Crystal	Symmetry	Case	Method	Remark	Result	lab value
ZnCdSe₂	Pmn2₁	-	revTPSS	-	onset of strong absorption (10 per μm) 2.729 eV; refractive index at 193 nm 2.124; extinction coefficient at 193 nm 1.865	-
MgCd₂ZnTe₄	P1	-	hybrid DFT (HSE06)	-	calculated widest gap near the Fermi level 2.095 eV; calculated gap between filled and empty levels 2.095 eV	-
Ga2S2Te	I41md	Bi substituting for Te, 1 in 8	hybrid DFT (HSE06)	-	lattice constant a 7.171 Å; lattice constant c 10.27 Å; mean distance from the doped site to its 2 nearest neighbours 2.712 Å; change in volume per atom 0.135 %	-
A15 Nb3Si	Pm-3n	Bi substituting for Si, 1 in 16	r2SCAN+SOC	-	density of states within about 0.4 eV of the Fermi level 0.972 states/eV per atom	-
Y₄CTe₂	C2/m	-	DFT (PBEsol)	without LO-TO splitting	top optical phonon 427 cm⁻¹	-
CaGa₄	C2/m	-	PET-OMat-S (machine-learned potential)	doubtful	energy of formation -0.4 eV per atom	-
(101̄0)-oriented CsNiI₃ surface	P6₃/mmc	13.7 Å thick	hybrid DFT (HSE06)	not the ground state	net moment 0.4 μB per atom	-
(112̄0)-oriented CoNiCu₃ surface	R3m	3.7 Å thick	AM05	-	work function 4.3 eV	-
CdHg3STe3	Amm2	-	MACE-MPA-0 (machine-learned potential)	-	energy of formation -0.3 eV per atom	-
(110)-oriented FeRh₂Al₃ surface	P4/mmm	4.1 Å thick	hybrid DFT (HSE06)	doubtful: it includes the strain energy of another functional's geometry	surface energy 1.8 J/m²	-
face-centered tetragonal indium metal	-	substitutional Ga, on 1 of 32 sublattice sites	r2SCAN+SOC	doubtful: it includes the strain energy of another functional's geometry	substitution energy 0.3 eV	-
Sc₃HfZr₂Ir₆	Cmmm	-	PET-OMat-S (machine-learned potential)	-	volume 17 Å³ per atom	-
HgAl₂SeTe₃	P1	-	RS-DDH	-	calculated widest gap near the Fermi level 2.016 eV; calculated gap between filled and empty levels 2.016 eV	-
Mg₅Sc₄	I4/mmm	-	r2SCAN+SOC	-	energy of formation 0.0 eV per atom	-
Co₂NiAu₆Ga₆	R3	-	DFT (r2SCAN)	-	density of states within about 0.4 eV of the Fermi level 0.569 states/eV per atom; energy of mixing from CoAu2Ga2 and NiAu2Ga2 in the P3m1 structure 29.13 meV/atom	-
(100)-oriented Ba₂CdAsBi surface	Cmc2₁	9.4 Å thick	DFT (PBEsol)	-	surface energy 0.7 J/m²	-
(100)-oriented MnCo surface	Pmma	7.8 Å thick	hybrid DFT (HSE06)	doubtful: it includes the strain energy of another functional's geometry	surface energy 3.3 J/m²	-
AlNbCN	P3m1	-	DFT (r2SCAN)	-	density of states within about 0.2 eV of the Fermi level 0.632 states/eV per atom; mean Fermi velocity 2.225 10⁵ m/s	-
Ga₂GeO₅	Pnnm	-	DFT (r2SCAN)	-	lattice constant a 8.131 Å; lattice constant b 8.297 Å; lattice constant c 5.863 Å; density 4.904 g/cm³; mean distance to the nearest neighbour 1.811 Å; mean distance from Ga to its 5 nearest neighbours 1.952 Å	density = 4.98 g/cm³
AgAl₇	Fm3̄m	Ag-site Li, on 1 of 4 sublattice sites	WC	-	density of states within about 0.4 eV of the Fermi level 0.366 states/eV per atom	-
Ca₄Al₅NiO₁₃	P1	near configuration	SevenNet-l3i5 (machine-learned potential)	-	interaction energy of the pair (negative for attraction) 0.130 eV	-
Pt₄Ni₃	R3	neutral Pt-on-Ni antisite defect, 28-site supercell, μ_Pt at the Pt-rich limit	N12	doubtful: it includes the strain energy of another functional's geometry	defect formation energy -0.1 eV	-
RbHgTlCl₆	P312	neutral Li at an interstitial site, 27-atom host supercell	DD-PBE0	doubtful	net spin moment of the cell 1 μB	-
In₂Ga₅PAs₆	R3m	neutral As self-interstitial, 42-atom host supercell	DFT (r2SCAN)	doubtful	net spin moment of the cell 0.333 μB; largest spin moment on one atom 0.058 μB	-
PtAu3	R-3m	(11-20) surface, 7.1 Å film	r2SCAN+SOC	-	work function 5.0 eV	-
(100)-oriented Pd₈SbTe₂ surface	C2/m	21.4 Å thick	DFT (r2SCAN)	-	mean distance to the nearest neighbour 2.680 Å; distance between the film's outermost nuclei 20.31 Å; shortest distance between two atoms 2.597 Å	-
Co₂WGe₂	Fmmm	-	DFT (r2SCAN)	-	elastic Debye temperature 301.0 K	-
CaBiO3	P21/c	(010) surface, 12.0 Å film	HISS	-	calculated band gap 3.5 eV	-
(112̄0)-oriented Ti₂CSb surface	R3̄m	4.8 Å thick	hybrid DFT (HSE06)	doubtful: it includes the strain energy of another functional's geometry	surface energy 1.9 J/m²	-
monoclinic zinc molybdenum oxide	-	-	hybrid DFT (HSE06)	-	calculated widest gap near the Fermi level 3.559 eV; calculated gap between filled and empty levels 3.559 eV	band gap = 3.17 eV (powder, diffuse reflectance)
Ti₅Ir₆Zn	C2/m	neutral Zn-on-Ir antisite defect (next to 4 Ir, 6 Ti and 2 Zn), 24-atom host supercell	optPBE-vdW	-	density of states within about 0.4 eV of the Fermi level 0.742 states/eV per atom	-
MgPbF₆	R3̄	-	hybrid DFT (HSE06)	-	calculated smallest direct gap 5.590 eV	-